compound & symmetry & system & functional & remark & result & measured \\
\hline
Hf$_{3}$N$_{2}$Si$_{2}$Zr & #6 & - & DFT-PBEsol & - & cell volume per atom 15 Å^3/atom & - \\
Sc$_{2}$SeTe$_{2}$ & - & ultrathin sheet, two layers, parallel, Te over Sc & PBE+D3(BJ) & - & cell parameter a 4.009 Å; mean distance to the closest neighbouring atom 2.775 Å; height difference Δz between the highest and lowest atoms 16.56 Å; centre-to-centre interlayer spacing 9.860 Å & - \\
ordered NiSi$_{0.75}$Ge$_{0.25}$ & #6 & - & SevenNet-l3i5 (machine-learned potential) & - & compression modulus 173 GPa & - \\
chalcopyrite silver aluminium sulfide & - & - & DFT-PBEsol & - & average electron effective mass 0.21 m_0 & - \\
NbZrTa2Si3Ge & Pm, monoclinic & m/n superlattice, m = 2, n = 2 & MACE-MPA-0 (machine-learned potential) & - & cell volume per atom 17 Å^3/atom & - \\
bcc vanadium & - & - & DFT-PBE & - & electronic density of states near the Fermi level (within about 0.4 eV) 1.637 states/eV per atom; Drude plasma energy ħω_p averaged over directions 8.070 eV; ρ × λ (directional average) 3.499 10⁻¹⁶ Ω m² & plasma energy = 5.29 eV (from infrared Drude fit, optical) \\
Au$_{3}$CuSb$_{2}$Sn$_{2}$ & #10 & 1 + 1 superlattice & PBE+D3(BJ) & - & electronic density of states near the Fermi level (within about 0.4 eV) 0.394 states/eV per atom & - \\
molybdenum diselenide & - & ultrathin sheet & DFT (r2SCAN) & doubtful: it includes the strain energy of another functional's geometry & enthalpy of formation -0.7 eV/atom & - \\
BrHf$_{2}$IN$_{2}$ & - & ultrathin sheet, two layers, turned 180°, I over Hf & DFT (LDA) & doubtful & ionization energy 5.6 eV & - \\
HgSe$_{4}$SiZn & #82 & - & DFT-PBEsol & - & enthalpy of formation -0.4 eV/atom & - \\
GaS & - & sheet, two layers, parallel, S over S & SCAN & - & ionization energy 6.3 eV & - \\
S$_{2}$ScTl & #166 & - & PET-OMat-S (machine-learned potential) & - & cell volume per atom 24 Å^3/atom & - \\
BiSbSTe2 & - & sheet & PBE+D3 & - & ionization energy 5.1 eV & - \\
Cd2MgZnS2Se2 & P3m1 & 3 + 3 superlattice & DFT-PBEsol & - & cell volume per atom 24 Å^3/atom & - \\
AgMnO$_{2}$ & #194 & - & DFT-PBEsol & - & volumetric mass density 7.165 g/cm³; mean distance to the closest neighbouring atom 2.004 Å; cell parameter a 2.825 Å; c-axis lattice parameter 13.06 Å; average distance between Mn and its 6 nearest neighbours 1.924 Å & - \\
Tl2Al2SSe3 & P3m1 & - & PET-OMAD-S+D3(BJ) (machine-learned potential) & - & elastic modulus C$_{44}$ 13.84 GPa; maximum zone-centre vibrational frequency of the computational cell 368.8 cm-1 & - \\
IPZn$_{2}$ & #160 & - & WC & doubtful: it includes the strain energy of another functional's geometry & enthalpy of formation -0.2 eV/atom & - \\
Cd$_{4}$S$_{2}$SeTe & #115 & 1 + 1 superlattice & DFT-PBEsol & - & G$_{Hill}$ 15.36 GPa; E$_{VRH}$ 42.01 GPa; elastic modulus C$_{11}$ 80.70 GPa; elastic modulus C$_{12}$ 32.57 GPa; elastic modulus C$_{13}$ 46.51 GPa; elastic modulus C$_{33}$ 63.21 GPa & - \\
MnP-type palladium monogermanide & #62 & - & DFT-PBE & - & cell parameter a 5.834 Å; unit-cell edge length b 3.586 Å; c-axis lattice parameter 6.329 Å; volumetric mass density 8.982 g/cm³; mean distance to the closest neighbouring atom 2.517 Å; average distance between Pd and its 10 nearest neighbours 2.765 Å & a = 5.782, b = 3.481, c = 6.259 Å (on the paper's own axes) \\
AlAsS$_{2}$Se$_{2}$ & #81 & - & DFT (LDA) & doubtful: it includes the strain energy of another functional's geometry & enthalpy of formation -0.4 eV/atom & - \\
MoS$_{4}$Ti & #187 & - & rSCAN & - & electronic density of states near the Fermi level (within about 0.4 eV) 0.165 states/eV per atom & - \\
AsIn$_{2}$Li$_{4}$Sb & #123 & 1 + 1 superlattice & DFT-PBEsol & - & enthalpy of formation -0.4 eV/atom & - \\
CoFe$_{2}$Ni & #123 & - & EAM (force field) & - & cell volume per atom 11 Å^3/atom & - \\
CdSeTeZn & #156 & 4 + 4 superlattice & PET-OMat-S (machine-learned potential) & - & enthalpy of formation -0.5 eV/atom & - \\